LDA run on cubic VO, (110) plane strained biaxially by -3% finished: net magnetic moment μ = 0.00 μB per atom
SCAN run on Mn9InGa2 in P-62m, (0001) plane strained biaxially by +2% finished: net magnetic moment μ = 2.21 μB per atom
GGA-PBEsol run on Ti2NbVO8 in Immm, -2.4% biaxial strain in the (010) plane finished: net magnetic moment μ = 0.16 μB per atom
r²SCAN run on TaMnRuAl in F-43m, (001) plane strained biaxially by -1% finished: net magnetic moment μ = 0.25 μB per atom
PBE+U run on MnAs2O6 in P-31m, uniaxial [11-20] strain of -2.4% finished: net magnetic moment μ = 0.56 μB per atom
SCAN run on NaFeO2 in C2/m, +1% biaxial strain in the (100) plane, other dimensions held finished: net magnetic moment μ = 0.00 μB per atom; vs measured: unstrained NaFeO2 (R-3m): saturation moment per atom = 1.25 μB (in a saturating field, pulsed-field magnetization to 25 T)
GGA-PBEsol run on NdBO3 in Pnma, at a pressure of 3 GPa finished: net magnetic moment μ = 0.60 μB per atom
LDA run on MnNiAs2S6 in C2 finished: net magnetic moment μ = 0.11 μB per atom
PBE+U run on NaAlCrO4 in P213 finished: net magnetic moment μ = 0.29 μB per atom
PBE+U run on K2NiZnF6 in P4/mmm finished: net magnetic moment μ = 0.00 μB per atom
vdW-DF-cx run on MgCu3O4 in P-43m finished: net magnetic moment μ = 0.26 μB per atom
r²SCAN+rVV10 run on cubic perovskite BaRuO3 in Pm-3m finished: net magnetic moment μ = 0.46 μB per atom; vs measured: saturation moment per atom = 0.16 μB (3C cubic perovskite)